First-principles data

HSE06 run on MgCd2SSe2 (space group P3m1) finished: mean electron effective mass = 0.22 m_e
r2SCAN run on CsCdCl2Br (space group P4/mmm), neutral Cs vacancy, 40-atom cell, from the pure elements finished: formation energy = 5.87 eV
PBEsol run on TiIr (space group Cmcm, No. 63) finished: volume = 14.6 Å³/atom; vs experiment: TiIr (P4/mmm): volume 15.21 Å³/atom (diffraction)
PET-MAD-S 1.6 (machine-learned potential) run on LaPd6Te2 (space group I4mm) finished: formation energy = -0.56 eV/atom
HSE06 run on Ag4Al3GaSe8 (space group P1, No. 1) finished: formation energy = -0.72 eV/atom
PBEsol+DMFT run on TaRh (space group P2_1/m, No. 11), W replacing Ta (W_Ta), 1 of 16 replaced finished: largest lasting moment of a d shell in the paramagnet = 0.055 μB, largest instantaneous moment of a d shell = 1.263 μB
r2SCAN run on Zr4AuSnC2 (space group P-6m2, No. 187), neutral C vacancy (V_C), 32-atom supercell finished: density of states within about 0.4 eV of the Fermi level = 0.526 states/eV per atom
r2SCAN run on α-RhBi2 (010) surface, 13.6 Å thick layer finished: calculated band gap = 0.00 eV; vs experiment: bulk RhBi2 (phase not stated): band gap 0 eV (a metal, no gap)
SCAN run on Cd6SSe3Te2 (space group Pm, No. 6), neutral Cd vacancy (V_Cd) (site 5 of 6), relative to the pure elements, supercell of 24 atoms (remark: doubtful: it includes the strain energy of another functional's geometry) finished: formation energy = 3.31 eV
r2SCAN run on Na2LaSbTeS3 (space group Pm, No. 6) (remark: doubtful: the cell and its end members may not have kept one structure) finished: energy of mixing from Na2LaSbTe4 and Na2LaSbS4 in the P2/m structure = 2.728 meV/atom
r2SCAN run on fergusonite YNbO4 (space group C2/c), Gd substituting for Nb, 1 in 4 (remark: doubtful: it includes the strain energy of another functional's geometry) finished: substitution energy = 3.86 eV
HSE06 run on SnGe5Si8 (space group R3m, No. 160), neutral antisite Ge on the Si sublattice (Ge_Si) (site 1 of 8), relative to the pure elements, supercell of 42 atoms (remark: doubtful: it includes the strain energy of another functional's geometry) finished: formation energy = -0.04 eV
r2SCAN run on SrTi2Nb2O6 (space group Cmmm, No. 65), N replacing O (N_O) (3-fold site), 1 of 18 replaced finished: calculated gap between filled and empty levels = 0.000 eV
r2SCAN run on Na2CdBr4 (space group Cmmm), neutral Br vacancy (4-fold site), 28-atom cell finished: calculated widest gap near the Fermi level = 2.868 eV, calculated gap between filled and empty levels = 0.000 eV
PBEsol run on Co3AgCu2 (space group Pm, No. 6) finished: net magnetic moment = 0.81 μB/atom
r2SCAN run on Ca2CoCu2O5 (space group Cmmm, No. 65) finished: net magnetic moment = 0.28 μB/atom
DD-r2SCANH run on Na3Ba3PBi2 (space group P31m), neutral Bi vacancy, 27-atom cell finished: calculated widest gap near the Fermi level = 0.561 eV, largest spin moment on one atom = 0.020 μB
r2SCAN run on Sc4SeS3 (space group P6_3/mmc, No. 194) finished: lattice constant a = 3.701 Å, lattice constant c = 24.70 Å
r2SCAN run on Sr2CdO3 (space group Imm2, No. 44), neutral Cd self-interstitial (Cd_i), 30-atom supercell finished: calculated widest gap near the Fermi level = 1.091 eV, calculated gap between filled and empty levels = 1.091 eV
r2SCAN run on MnFe3PtNi3 (space group P4mm, No. 99) finished: net magnetic moment = 1.92 μB/atom
GAM run on HfTiSe4 (110) surface (space group Imma, No. 74), 10.3 Å thick layer (remark: doubtful: it includes the strain energy of another functional's geometry) finished: surface energy = 0.21 J/m2
PBEsol run on Pt2Cu (space group I4/mmm, No. 139) finished: density of states within about 0.2 eV of the Fermi level = 1.216 states/eV per atom, mean Fermi velocity = 3.533 10⁵ m/s
r2SCAN run on In7AlSb8 (space group P1, No. 1), neutral Sb vacancy (V_Sb) (site 3 of 8), 32-atom supercell finished: mean outward shift of the defect site's first shell of neighbours = -0.298 Å, largest shift of a host atom = 0.805 Å
PBEsol run on V11Ir (space group C2/m, No. 12), neutral vanadium vacancy (Vac_V) (site 1 of 5), 24-atom supercell (remark: doubtful: it relaxed to a cell whose proportions differ from the given one's by over 8%) finished: density of states within about 0.4 eV of the Fermi level = 1.275 states/eV per atom
BLYP run on Sc2AgSi2 (space group P4/mbm, No. 127), neutral antisite Sc on the Ag sublattice (Sc_Ag), relative to the pure elements, supercell of 30 atoms (remark: doubtful: it includes the strain energy of another functional's geometry) finished: formation energy = -0.21 eV
HSE12 run on PtNiF2 (space group R-3m), (11-20) surface, 7.0 Å film finished: net magnetic moment = 0.68 μB/atom
PBEsol run on Li6TaBiO8 (space group Fmm2, No. 42) finished: energy of mixing from Li3BiO4 and Li3TaO4 in the I-43m structure = 1.326 meV/atom
PET-MAD-S 1.6 (machine-learned potential) run on InGaAl3Sb5 (space group Cm, No. 8) finished: volume = 30.4 Å³/atom
PBEsol run on CeMnNi4 (space group F-43m, No. 216) finished: lattice constant a = 6.845 Å; vs experiment: a = 6.971 Å (cubic MgCu4Sn-type, 17 K, neutron powder diffraction)
optB86b-vdW run on TaNb3Ru2 (space group Amm2) finished: formation energy = -0.19 eV/atom
MACE-MPA-0 (machine-learned potential) run on ZrTi2N4 (space group Cmcm, No. 63) finished: shear modulus (Hill average) = 135.8 GPa, Young's modulus (Hill average) = 345.6 GPa, Poisson's ratio (Hill average) = 0.273
rMS-RPBEl run on CdZn3Se2Te2 (11-20) surface (space group P3m1, No. 156), 6.3 Å thick layer (remark: doubtful: it includes the strain energy of another functional's geometry) finished: surface energy = 0.10 J/m2